First-principles data

As measured, TiSe2 (P-3m1) has a band gap of 0.08 eV (1T, normal state (1x1x1), 300 K, ARPES).
Task: estimate the r2SCAN+rVV10 result for 1T-TiSe2.
Answer: calculated band-gap energy 0.00 eV

Q: What does DFT (PBEsol) give for Ni2PBr (P3m1) (on the lattice of Ni2PCl)?
A: The net magnetization is 0.12 μB/atom.

When unstrained SiC (α, P63mc) is measured, the electron mass is 0.6 m_e (averaged effective mass).
Q: What does DFT (LDA) give for SiC (P-6m2) (under biaxial strain of +3.6% in the (0001) plane)?
A: The CBM effective mass is 0.31 m0.

Task: estimate the MACE-MPA-0 (machine-learned potential) result for B1 LaN.
Answer: isotropic shear modulus μ (Hill approximation) 61.67 GPa, VRH Young's modulus 158.7 GPa, C11 194.0 GPa, C12 88.95 GPa, C44 68.64 GPa and Voigt-Reuss-Hill Poisson ratio ν_VRH 0.287

Task: estimate the DFT (PBEsol) result for AgCuTa2O6 (R32) (uniaxial strain ε = +1% along [0001]).
Answer: strain-induced change in total energy 0.544 meV per atom and applied uniaxial stress (σ > 0 for tension) 1.687 GPa

Task: estimate the PET-MAD-S 1.6 (machine-learned potential) result for CuSn (P4/mmm).
Answer: lowest zone-centre optic mode frequency (negative when imaginary) 52.60 cm⁻¹

Q: What does PBE+D4 give for ordered InP0.5Sb0.5 (P-4m2) (remark: doubtful)?
A: The C44 is 28.67 GPa, the Voigt-Reuss-Hill Poisson ratio ν_VRH is 0.312, the empirically predicted hardness H_V is 3.305 GPa, the longitudinal sound speed in the polycrystalline material is 3.912 km s⁻¹, the aggregate shear-wave velocity V_S is 2.044 km s⁻¹ and the θ_D^el is 218.4 K.

Task: estimate the DFT (r2SCAN) result for L12 LuGa3.
Answer: density of electronic states g(E) within roughly 0.2 eV on either side of the Fermi level 0.359 states/eV per atom, Fermi velocity averaged over the Fermi surface 8.247 10⁵ m/s, isotropic shear modulus μ (Hill approximation) 44.49 GPa, VRH Young's modulus 111.9 GPa, C11 138.9 GPa and C12 46.16 GPa

Task: estimate the MS2 result for NbMoS2Se2 (P-6m2) (under biaxial strain of +1.5% in the (0001) plane).
Answer: density of electronic states g(E) within roughly 0.2 eV on either side of the Fermi level 0.517 states/eV per atom

Q: What does AM05 give for CsBaI3 (Pm-3m)?
A: The atomic volume is 57.3 Å³ per atom.

Task: estimate the DFT (PBE) result for TeSiO4 (Cmmm) (remark: doubtful: it includes the strain energy of another functional's geometry).
Answer: ΔH_f -1.43 eV/atom

Q: What does DFT (r2SCAN) give for GaIn5P3As3 (P3m1)?
A: The m_h* (harmonic average over directions) is 0.114 m0.

Task: estimate the DFT (PBEsol) result for Zr2FePt3 (R-3m).
Answer: net magnetization 0.30 μB/atom

Q: What does DFT (r2SCAN) give for Bi2Al4O9 (Pbam)?
A: The calculated band-gap energy is 3.20 eV.

Task: estimate the DFT (r2SCAN) result for ordered Ge0.5Si0.5O2 (P21/c) (remark: doubtful).
Answer: m_h* (harmonic average over directions) 1.461 m0

Experiment gives BaTiO3 (Pm-3m) a band gap of 3.41 eV (thermal gap from high-temperature equilibrium conductivity (above 600 C), conductivity minimum vs PO2).
Task: estimate the vdW-DF-cx result for cubic BaTiO3 (Pm-3m).
Answer: calculated smallest valence-to-conduction band gap at the same k-point 1.913 eV

Task: estimate the vdW-DF-cx result for ordered Si2.5Ge0.5C2 (I-4) (under biaxial strain of +1% in the (001) plane).
Answer: calculated band-gap energy 0.80 eV

Q: What does PBE+D3(BJ) give for SnPtS2Se2 (P3m1) (remark: doubtful: the gap is so narrow that the bands may be crossed or inverted)?
A: The calculated band-gap energy is 0.03 eV.

Q: What does SevenNet-0+D3(BJ) (machine-learned potential) give for ScNbAs2 (P-6m2)?
A: The atomic volume is 18.6 Å³ per atom.

Task: estimate the rev-vdW-DF2 result for W4PI (P4mm).
Answer: ΔH_f 0.20 eV/atom

Task: estimate the DFT (PBEsol) result for PtCuGa (F-43m) (lattice parameters set to PtCuNi values).
Answer: nearest-neighbor distance averaged over all atoms 2.402 Å and average nearest-neighbor distance at the 4-coordinate Ga site 2.402 Å

As measured, unstrained MnCO3 (calcite, R-3c) has an ordered moment of 5 μB (for Mn).
Task: estimate the SCAN result for rhodochrosite (MnCO3) (R-3c) (+2% biaxial strain in the (10-10) plane).
Answer: highest spin magnetic moment among all atomic sites 4.574 μB

Task: estimate the EAM (force field) result for purple plague (AuAl2) (Fm-3m) (+1% uniaxial strain along [111], other dimensions held).
Answer: strain-induced change in total energy 0.118 meV per atom and applied uniaxial stress (σ > 0 for tension) 0.207 GPa

When unstrained CdS (wurtzite, zincblende) is measured, the hole mass is 0.8 m_e (300 K).
Task: estimate the DFT (PBE) result for CdS (P63mc) (+2.4% shear strain between [11-20] and [1-100]).
Answer: m_h* (harmonic average over directions) 0.329 m0, strain-induced change in total energy 0.809 meV per atom and shear stress component 0.407 GPa

As measured, BP (F-43m) has a volume of 11.77 Å³/atom (diffraction).
Q: What does PET-OMat-S+D3(BJ) (machine-learned potential) give for BP (R-3m)?
A: The atomic volume is 11.5 Å³ per atom.

Task: estimate the r2SCAN+D3(BJ) result for NbNBr (Pmn21) (uniaxial strain ε = +0.5% along [100]).
Answer: cell parameter a 3.257 Å, cell length b 7.951 Å, unit-cell edge length c 4.948 Å, density ρ 4.842 g/cc, nearest-neighbor distance averaged over all atoms 2.131 Å and minimum first-shell coordination distance d_min of N 1.866 Å

Task: estimate the PET-MAD-S 1.6 (machine-learned potential) result for CdAs (P63mc).
Answer: energy per atom referenced to the Pbca structure 293.5 meV per atom

Q: What does revTPSS give for Pb5Ga3 (Pmmm) (remark: doubtful: it includes the strain energy of another functional's geometry)?
A: The ΔH_f is 0.06 eV/atom.

In the lab, GaN (P63mc) shows a volume of 11.52 Å³/atom (diffraction).
Q: What does DFT (PBE) give for zinc-blende GaN (F-43m)?
A: The atomic volume is 11.9 Å³ per atom.

Q: What does DFT (PBEsol) give for NaLiNb2O6 (R3) (+1% biaxial strain in the (11-20) plane)?
A: The unit-cell edge length c is 13.95 Å, the density ρ is 4.489 g/cc, the nearest-neighbor distance averaged over all atoms is 1.954 Å, the minimum first-shell coordination distance d_min of Nb is 1.876 Å, the longest Nb–neighbour distance in the first coordination sphere is 2.150 Å and the strain component in the direction normal to (11-20) is -0.584 %.

Task: estimate the PBEsol+U result for cubic perovskite KNiF3 (Pm-3m) (under biaxial strain of +1.5% in the (001) plane) (remark: not the ground state).
Answer: lowest zone-centre optic mode frequency (negative when imaginary) 122.3 cm⁻¹

Q: What does DFT (LDA) give for FeZnO2 (C2/m) (lattice parameters set to FeNiO2 values)?
A: The net magnetization is 0.00 μB/atom.